Calculated properties

Task: estimate the r2SCAN+rVV10 result for Cs2CaYBr6 (P-6m2).
Answer: average volume per atom 36.1 A^3/atom

Task: estimate the PBE result for Pu2Tc3Ru3B4 (P6/mmm).
Answer: average volume per atom 13.4 A^3/atom

Q: What does r²SCAN give for RuVO4 (Cc)?
A: The average volume per atom is 10.3 A^3/atom.

Q: What does r²SCAN give for magnesium metavanadate (MgV2O6) (C2)?
A: The average volume per atom is 22.4 A^3/atom.
In experiments on MgV2O6 (C2/m), the volume is 11.28 Å³/atom (diffraction).